Simulation summary

According to HSE06@PBE, a two-dimensional crystal of Ge2SSe (Pmc21) (4 layers) has a computed energy gap of 1.31 eV. In experiments on bulk Ge2SSe (alloy, Pnma), the band gap is 1.38 eV (polarised absorption and photoreflectance).
At the r²SCAN level, neutral Ge on the Si site (site 4 of 5) in GeSi (Cm) (30-atom cell, Ge-rich) (remark: doubtful: it includes the strain energy of another functional's geometry) shows an energy of formation of 0.01 eV.